Calculated properties

Hg₂SnSiAs₄ (110) (I4̄) by RPBE (remark: relaxed again to a volume 9% larger than its try's) → adsorption energy of O by RPBE 0.14 eV, adsorption energy of CO by RPBE -0.03 eV, adsorption energy of O less that of CO by RPBE 0.17 eV
Cd₃BeSe₄ (I4̄2m) by r2SCAN → formation energy -0.79 eV/atom
Ti₄Ta₂Nb₅ (102) (P1̄) by r2SCAN → work function 4.44 eV
Nb5Si3B (P63/mcm) by r2SCAN → magnetic moment 0.00 μB/atom
CuSnPTe (R3m) by r2SCAN+rVV10 → magnetic moment 0.00 μB/atom
La₈TaV₇O₃₂ (P1) by HSE06 → computed band gap 5.20 eV
aluminium monosulfide (R3m) by r2SCAN → electronic permittivity by r2SCAN 5.32
2H-barium manganese trioxide (P6₃/mmc) by HSE06 → formation energy -2.31 eV/atom
HgGa₄P₄Se (0001) (R3m) by r2SCAN+rVV10 → surface energy 0.95 J/m2
Zn₂SnSe₄ (I4̄) by HSE06 → computed band gap 1.76 eV
Hf2Rh3In2 (Pn-3m) by r2SCAN → bulk modulus 163 GPa
Hf5Ge2Si2 (Pnma) by r2SCAN → bulk modulus 142 GPa
Sc₄Ir₇Ga₆ (Im3̄m) by r2SCAN+rVV10 → magnetic moment 0.00 μB/atom
Sc₂Ir₅GaB₂ (P4/mbm) by r2SCAN → density 14.24 g/cm³, energy above competing phases -88 meV/atom, cohesive energy 6.80 eV/atom, states at Fermi level 0.11 per eV per atom
K₂AgVSe₄ (Fddd) by a fit to the RPA's screening (on r2SCAN's bands) → inverse range of the screening 1.18 Å⁻¹
hollandite titanium(IV) oxide by HSE06 → volume 12.7 Å³/atom [measured: TiO2 (P42/mnm): volume 10.41 Å³/atom (diffraction)]